With DFT (r2SCAN), we obtain for Zn_Al in AgAlSe2O8 (#12) (1-in-4 replacement) a cell parameter a of 8.163 angstrom, a lattice parameter b of 5.384 angstrom, a unit cell dimension c of 7.150 angstrom, a ⟨d⟩ from the doped site to its 6 NNs of 2.055 angstrom and a per-atom volume change ΔV/V_0 of 0.953 %.
With DFT (r2SCAN), we obtain for orthorhombic LaTaO4 a cell parameter a of 3.952 angstrom, a lattice parameter b of 14.71 angstrom and a unit cell dimension c of 5.649 angstrom. Experimentally, it has a = 3.931, b = 14.793, c = 5.618 Å (diffraction, on the paper's own axes).
With DFT (r2SCAN), we obtain for CsAgCl3 (#139) a cell parameter a of 7.250 angstrom and a unit cell dimension c of 10.55 angstrom. Experimentally, CsAgCl3 (I4/mmm) has a = 7.222, c = 10.824 Å (diffraction).
Calculations on Ba2SiSe4 (P21/m) with DFT (r2SCAN) yield a cell parameter a of 6.973 angstrom, a lattice parameter b of 7.089 angstrom, a unit cell dimension c of 9.233 angstrom and a lattice parameter β (conventional cell) of 108.8 degrees. In the lab, it shows a = 9.18, b = 7.03, c = 6.87 Å (on the paper's own axes).
Calculations on Ga_Pt in BaPtCu (#187) (1-in-8 replacement) with DFT (r2SCAN) yield a cell parameter a of 4.360 angstrom, a unit cell dimension c of 4.531 angstrom, a ⟨d⟩ from the doped site to its 3 NNs of 2.453 angstrom and a per-atom volume change ΔV/V_0 of 0.815 %.
Calculations on Cd3ZnS3Se (#38) with DFT (r2SCAN) yield a cell parameter a of 4.099 angstrom, a lattice parameter b of 8.243 angstrom and a unit cell dimension c of 11.67 angstrom.
Calculations on Zn_Ag (site 2 of 5) in Ag5CuSn2 (#42) (1-in-20 replacement) with DFT (r2SCAN) yield a cell parameter a of 9.343 angstrom, a lattice parameter b of 11.93 angstrom, a unit cell dimension c of 10.36 angstrom, a ⟨d⟩ from the doped site to its 12 NNs of 2.950 angstrom and a per-atom volume change ΔV/V_0 of -0.269 %.
Calculations on Sr3Mg3In8 (#71) with DFT (r2SCAN) yield a cell parameter a of 4.888 angstrom, a lattice parameter b of 10.85 angstrom and a unit cell dimension c of 14.48 angstrom.
With DFT (r2SCAN), we obtain for W_Zr in Zr2Si (#140) (1-in-16 replacement) a cell parameter a of 6.563 angstrom, a unit cell dimension c of 5.287 angstrom, a ⟨d⟩ from the doped site to its 15 NNs of 3.154 angstrom and a per-atom volume change ΔV/V_0 of -2.206 %.
With DFT (r2SCAN), we obtain for SrMgAl4 (#191) a cell parameter a of 4.611 angstrom, a unit cell dimension c of 7.314 angstrom, a mass per unit volume of 2.711 g cm⁻³, a nearest-neighbor distance averaged over all atoms of 2.857 angstrom and a smallest interatomic separation of 2.662 angstrom.
Calculations on Ru_Ti in ilmenite MgTiO3 (1-in-14 replacement) with DFT (r2SCAN) yield a cell parameter a of 5.059 angstrom, a unit cell dimension c of 13.88 angstrom, a ⟨d⟩ from the doped site to its 6 NNs of 2.005 angstrom and a per-atom volume change ΔV/V_0 of 0.221 %.
With DFT (r2SCAN), we obtain for Si substituting for C in Ti4C2PSe (P-6m2) (1 in 8) a cell parameter a of 3.279 angstrom, a unit cell dimension c of 11.56 angstrom, a ⟨d⟩ from the doped site to its 6 NNs of 2.377 angstrom and a per-atom volume change ΔV/V_0 of 3.480 %.
Calculations on Pt_Sc in 2H-ScCuO2 (1-in-8 replacement) with hybrid DFT (HSE06) yield a cell parameter a of 3.213 angstrom, a unit cell dimension c of 11.42 angstrom, a ⟨d⟩ from the doped site to its 6 NNs of 2.162 angstrom and a per-atom volume change ΔV/V_0 of 0.140 %.
Calculations on Ga_Ge in BaAg2GeSe4 (#23) (1-in-4 replacement) with DFT (r2SCAN) yield a cell parameter a of 7.051 angstrom, a lattice parameter b of 7.345 angstrom, a unit cell dimension c of 8.276 angstrom, a ⟨d⟩ from the doped site to its 4 NNs of 2.405 angstrom and a per-atom volume change ΔV/V_0 of -1.226 %.
Calculations on Al_Sn (site 2 of 2) in ScRu4Sn3 (#139) (1-in-12 replacement) with DFT (r2SCAN) yield a cell parameter a of 4.495 angstrom, a unit cell dimension c of 12.72 angstrom, a ⟨d⟩ from the doped site to its 8 NNs of 2.690 angstrom and a per-atom volume change ΔV/V_0 of -1.090 %.
Calculations on Ga substituting for Si in Ti4Si2CN (P-3m1) (1 in 8) with DFT (r2SCAN) yield a cell parameter a of 3.014 angstrom, a unit cell dimension c of 12.85 angstrom, a ⟨d⟩ from the doped site to its 12 NNs of 2.863 angstrom and a per-atom volume change ΔV/V_0 of 0.671 %.